DFT results

| formula | space group | case | expt. | theory | remark | EA [eV] |
|---|---|---|---|---|---|---|
| monoclinic ordered Hf0.75Zr0.25Se2 | P2/m | 2D form, 2L | - | PBE | - | 5.10 |
| SiTe2 | I-42d | (110) surface, 15.5 Å film | - | PBE | - | 4.46 |
| monoclinic Sn2PbBaS4 | C2/m | (010)-oriented surface, 8.4 Å thick layer | - | PBEsol | - | 2.61 |
| defect stannite zinc thiogallate | - | (101)-oriented surface, 4.7 Å thick layer | - | r2SCAN | - | 3.98 |
| Hf2ZrS3Se3 | Cm | sheet, 2 layers | - | HSE06@PBE | - | 4.72 |
| tetragonal Pb4TeSSe2 | I4/mmm | (100)-oriented surface, 9.2 Å thick layer | - | r2SCAN+rVV10 | - | 3.70 |
| indium antimonide | - | (110)-oriented surface, 13.7 Å thick layer | electron affinity 4.59 eV (single crystal, (110) face, photoelectric threshold minus gap) | HSE06 | - | 3.62 |
| SrPbCl4 | - | (11-20) film, about 8 Å thick ({110} on the underlying cubic axes) | - | r2SCAN | - | 2.54 |
| GaP | R-3m | (11-20) surface, 3.9 Å film | GaP (F-43m): electron affinity 4 eV (300 K) | PBE | - | 4.31 |
| tetragonal InScY2N4 | I-4m2 | (100)-oriented surface, 7.2 Å thick layer | - | PBE | - | 2.62 |
| trigonal ZnMgPI | P3m1 | (11-20)-oriented surface, 4.3 Å thick layer | - | optB88-vdW | - | 3.15 |
| monoclinic VNbO5 | Cm | (010)-oriented surface, 7.4 Å thick layer | - | PBE | - | 4.87 |
| rhombohedral GeBi2Te4 | R-3m | 2D form, 2L | - | rev-vdW-DF2 | - | 4.42 |
| Sc2Se2Te | R3m | sheet, 1 layer | - | LDA | doubtful | 5.26 |
| trigonal Zn2SrSb2 | P-3m1 | (10-11)-oriented surface, 6.9 Å thick layer | - | PBEsol | - | 3.79 |
| Ge2SbScSe5 | P3m1 | sheet, 1 layer | - | r2SCAN+rVV10 | doubtful | 4.12 |
| orthorhombic zinc germanium nitride | Pna21 | (100)-oriented surface, 5.5 Å thick layer | - | HSE06@PBE | - | 4.01 |
| indium phosphide | - | film with its surfaces parallel to the (110) planes, t ≈ 12 Å, outermost P atoms replaced with As | - | HSE06@PBE | - | 3.65 |
| tetragonal YOCl | P4/nmm | (100) surface, 3.9 Å film | - | PBE | - | 2.28 |
| rhombohedral ordered In0.2Ga0.8Sb | R3m | (11-20)-oriented surface, 4.5 Å thick layer | - | PBE | - | 3.87 |
| cotunnite-type CaH2 | Pnma | (010) surface, 8.9 Å film | - | PBE | - | 1.24 |
| AlScY2O6 | - | film with its surfaces parallel to the (11-20) planes, t ≈ 8 Å, outermost O atoms replaced with S | - | HSEsol | - | 3.54 |
| monoclinic SnGe2Te3 | Cm | (010)-oriented surface, 4.2 Å thick layer | - | PBE | - | 3.90 |
| monoclinic ordered Hf0.5Zr0.5Se2 | P21/m | (010)-oriented surface, 5.9 Å thick layer | - | PBEsol | - | 4.29 |
| GaAl4Sb5 | Imm2 | (100) surface, 8.7 Å film | - | r2SCAN | - | 4.05 |
| gallium arsenide | - | film with its surfaces parallel to the (10-10) planes, t ≈ 10 Å, outermost As atoms replaced with N | - | PBE | - | 4.69 |
| rock-salt lead telluride | - | (001)-oriented surface, 19.3 Å thick layer | PbTe (Fm-3m): electron affinity 4.6 eV (photoemission) | HSE06@PBE | - | 3.47 |
| anticotunnite sodium sulfide | - | (010)-oriented surface, 10.8 Å thick layer | - | PBE | - | 2.29 |
| InScAl2O6 | P21/c | (001) surface, 7.7 Å film | - | vdW-DF-cx | - | 4.76 |
| trigonal Ga3AsSb2 | P3m1 | (11-20)-oriented surface, 4.3 Å thick layer | - | PBE | - | 3.87 |
| orthorhombic ZnCd2Te3 | Imm2 | (100)-oriented surface, 4.5 Å thick layer | - | r2SCAN | - | 3.12 |
| Cd5S4Se | Imm2 | (100) surface, 8.3 Å film | - | PBEsol | - | 4.33 |